Simulation summary

At the hybrid DFT (HSE06) level, AgAl3P2Te2 in #115 (at the lattice parameters of AgAl3As2Te2) shows a calculated band gap of 1.44 eV.
At the WC level, BaCu2Se2 in #139 shows an energy of formation of -0.89 eV per atom.
At the DFT-PBEsol level, GaTlF6 in #148 (remark: without LO-TO splitting) shows a top optical phonon of 574 cm⁻¹.
At the DFT (r2SCAN) level, LiZrIrGe in #216 shows a mean electron mass of 0.48 electron masses.
At the r²SCAN+D3(BJ) level, YFI2 in #194 (-1.5% (11-20) biaxial strain) shows a volume of 27.5 Å³ per atom.
According to rigid-ion Morse (force field), NiCoO2 in #166 (+1.2% (0001) biaxial strain) has an energy relative to the unstrained cell of 1.732 meV/atom and a mean in-plane stress, positive in tension of 1.701 GPa.
At the r²SCAN+rVV10 level, PbAtI in #8 shows a mean distance from At to its 3 nearest neighbours of 3.305 Å and a mean distance from I to its 3 nearest neighbours of 3.245 Å.
At the N12 level, CaF2 in #225 shows a volume of 13.2 Å³ per atom. Experiment gives it a volume of 13.59 Å³/atom (diffraction).
At the GFN1-xTB (tight binding) level, GeBi4Te7 in P-3m1 (-1% biaxial strain in the (0001) plane) shows an energy relative to the unstrained cell of 0.860 meV/atom and a mean in-plane stress, positive in tension of -0.514 GPa.
At the DFT-PBEsol level, Ta2RhRu in #123 shows a resistivity times mean free path, ρλ (in the basal plane) of 6.021 10⁻¹⁶ Ω m², a resistivity times mean free path, ρλ (along c) of 8.034 10⁻¹⁶ Ω m², a Poisson's ratio (Hill average) of 0.379, a longitudinal speed of sound in a polycrystal of 4.836 km/s, a transverse speed of sound in a polycrystal of 2.135 km/s and an elastic Debye temperature of 287.6 K.
According to optPBE-vdW, ZnSiS3 in #148 has a lowest optical phonon at the zone centre (negative if imaginary) of 66.36 cm⁻¹.
According to PET-OMat-S (machine-learned potential), Mn2AlB2 MAB phase (uniaxially strained by -2% along [100]) has a lowest optical phonon at the zone centre (negative if imaginary) of 208.3 cm⁻¹.
According to DFT (r2SCAN), KGaO2 in I-42d has a density of 3.861 g/cm³, a mean distance to the nearest neighbour of 2.065 Å, a lattice constant a of 5.660 Å, a lattice constant c of 7.562 Å and a mean distance from the K site to its 4 nearest neighbours of 2.699 Å. When KGaO2 (Pbca) is measured, the density is 3.78 g/cm³.
At the DFT (r2SCAN) level, K3ClBr2 in #164 shows a volume of 34.4 Å³ per atom.
According to hybrid DFT (HSE06), Ca4Mg4Sn3Ge in I4mm has an energy of formation of -0.58 eV per atom.
At the DFT-PBEsol level, MnSc2S2Se2 in #1 shows a lowest optical phonon at the zone centre (negative if imaginary) of 63.46 cm⁻¹.
According to DFT-PBEsol, Y5GaN6 in #10 has a mean electron mass of 0.18 electron masses.
According to SG4, Sc2TeSe in #187 (remark: without LO-TO splitting) has a top optical phonon of 259 cm⁻¹.
According to PET-OMAD-S (machine-learned potential), RhAgCu4 in #123 has a volume of 12.6 Å³ per atom.
According to LDA (VWN), FeIr2Rh in #119 (external pressure of 6 GPa) has a calculated band gap of 0.00 eV.
According to PBE0-1/3, SnB2ZrS3O3 in P1 has a volume of 18.1 Å³ per atom.
According to DFT-PBEsol, MgTiIrIn in #216 has a lowest optical phonon at the zone centre (negative if imaginary) of 141.7 cm⁻¹ and a birefringence (extraordinary less ordinary index) of 0.000.
According to DFT-PBEsol, monoclinic CaC2-III has a lattice constant a of 7.061 Å, a lattice constant b of 3.774 Å, a lattice constant c of 7.348 Å, a density of 2.272 g/cm³, a mean distance to the nearest neighbour of 1.686 Å and a β of the conventional cell of 106.9 °. Experimentally, CaC2 (C2/m) has a = 7.226, b = 3.853, c = 7.376 Å (X-ray powder diffraction refinement, on the paper's own axes) and a density of 2.17 g/cm³ (III, X-ray density).
At the AM05 level, Pb5S2Se2Te in #160 (uniaxially strained by -1% along [0001]) shows a calculated band gap of 0.31 eV.